r2SCAN+rVV10 run on orthorhombic SnGeSe₂ (space group Pmc2₁, No. 26) finished: heat of formation = -0.34 eV/atom
hybrid DFT (HSE06) run on monoclinic Pb₂Cl₃F (space group P2/c, No. 13) finished: cell volume per atom = 28.1 Å^3/atom
DFT (r2SCAN) run on CeRhBi (space group Pnma) finished: heat of formation = -0.83 eV/atom
hybrid DFT (HSE06) run on delafossite copper tantalum nitride (space group R-3m, No. 166) finished: calculated energy gap = 1.52 eV [lab value: band gap = 1.5 eV (delafossite, powder, diffuse reflectance)]
r2SCAN+rVV10 run on cubic CsBaSb (space group F-43m, No. 216) finished: D_calc = 4.21 g cm⁻³, atomisation energy per atom = 2.79 eV/atom
r2SCAN+U run on rhombohedral Al₃VO₆ (space group R32, No. 155) finished: cell volume per atom = 8.9 Å^3/atom
AFQMC on cohesion (with the RPA's size correction) run on orthorhombic Be₄SiN₄ (space group Pmm2, No. 25) finished: AFQMC cohesive energy = 5.50 eV/atom, correlation fraction of the cohesive energy (E_coh^corr/E_coh) = 32 %
DFT (r2SCAN) run on tetragonal thallium(III) phosphate (space group I-4, No. 82) finished: D_calc = 5.08 g cm⁻³, atomisation energy per atom = 4.48 eV/atom
r2SCAN+U run on ilmenite-type ZnMnO₃ finished: cell volume per atom = 9.8 Å^3/atom
DFT (r2SCAN) run on HgHf(BO3)2 (space group R-3) finished: magnetic moment per atom = 0.00 μB per atom
DFT (r2SCAN) run on hexagonal Na₂Cu₂SeS (space group P-6m2, No. 187) finished: electronic contribution to the dielectric constant from r2SCAN = 7.08
r2SCAN+rVV10 run on tetragonal Tl₂PbCl₄ (space group I-42d, No. 122) finished: cell volume per atom = 27.7 Å^3/atom
DFT (r2SCAN) run on In2Te3 (space group Imm2) finished: incompressibility = 20 GPa
the Bethe-Salpeter equation (on r2SCAN's bands) run on vacancy-ordered double perovskite K2PdCl6 (space group Fm-3m) finished: BSE binding energy of the lowest singlet exciton = 1.242 eV, first bright exciton energy above S1 = 822 meV, energy difference ΔE between the first non-dark singlet state and the lowest singlet state = 822 meV, total oscillator strength of the lowest bright exciton = 0.10 per nm³, first bright exciton's oscillator strength in its most strongly absorbed polarisation = 0.1 per nm³, ΔEST = 323.7 meV
DFT (r2SCAN) run on cubic Co₆ZnGa (space group Fm-3m, No. 225) finished: heat of formation = 0.04 eV/atom
hybrid DFT (HSE06) run on rhombohedral Ba₂Mn₂P₂O (space group R-3m, No. 166) finished: HSE06 band gap = 0.53 eV
DFT (r2SCAN) run on rhombohedral cadmium titanate (space group R3c, No. 161) finished: calculated energy gap = 3.07 eV [lab value: CdTiO3 (Pnma): band gap = 2.8 eV (powder, diffuse reflectance)]
r2SCAN+rVV10 run on rhombohedral ferric hydroxide (space group R-3, No. 148) finished: magnetic moment per atom = 0.00 μB per atom
DFT (PBE) run on GeS2 (space group P42/nmc) finished: heat of formation = -0.29 eV/atom [lab value: GeS2 (P21/c): formation enthalpy = -125 kJ/mol (at 298 K, by fluorine bomb calorimetry)]
r2SCAN+U+rVV10 run on trigonal AgMnTiBr₆ (space group P312, No. 149) finished: heat of formation = -1.13 eV/atom
DFT (PBE) run on Zr2PdAu3Zn2 (space group P4/nmm) finished: incompressibility = 134 GPa
hybrid DFT (HSE06) run on Li2Fe3VO8 (space group Imm2) finished: magnetic moment per atom = 0.36 μB per atom
DFT (r2SCAN) run on orthorhombic CaCeF₆ (space group Amm2, No. 38), spin polarisation off finished: heat of formation = -4.03 eV/atom
r2SCAN+rVV10 run on monoclinic Mn₂Sc₇S₁₀ (space group C2/m, No. 12) finished: magnetic moment per atom = 0.00 μB per atom
r2SCAN+rVV10 run on tetragonal copper(I) sulfide (space group P42₁2, No. 90) finished: D_calc = 5.42 g cm⁻³, ΔE vs. competing phases = 51 meV per atom, atomisation energy per atom = 3.95 eV/atom, N(EF) = 0.03 per eV per atom [lab value: Cu2S (chalcocite, monoclinic, P21/c): density = 5.77 g/cm³ (calculated from the unit cell); Cu2S (phase not stated): cohesive energy = 3.55 eV per atom (heats of formation)]
hybrid DFT (HSE06) run on Li4TeO5 (space group I4/m) finished: calculated smallest direct gap = 4.89 eV
HSE06+D3 run on trigonal Tl₂LuYO₄ (space group P3m1, No. 156) finished: calculated energy gap = 2.63 eV
r2SCAN+rVV10 run on monoclinic CsHg₂Br₅ (space group P2₁/m, No. 11) finished: magnetic moment per atom = 0.00 μB per atom
r2SCAN+U run on triclinic Rb₃CoFe₃O₈ (space group P1, No. 1) finished: highest magnetic moment on any atom = 3.65 Bohr magnetons, Js = 0.00 T, energy gain of the FM state over the most stable alternative spin configuration = -466 meV per magnetic atom
DFT (r2SCAN) run on orthorhombic Ba₃MgO₄ (space group Cmc2₁, No. 36) finished: calculated energy gap = 3.56 eV
r2SCAN+rVV10 run on PbSn3O8 (space group Pmmm) finished: cell volume per atom = 12.5 Å^3/atom
DFT (PBE) run on orthorhombic FeHf₂O₅ (space group Cmcm, No. 63) finished: highest magnetic moment on any atom = 3.27 Bohr magnetons, Js = 0.00 T, energy gain of the FM state over the most stable alternative spin configuration = -25.1 meV per magnetic atom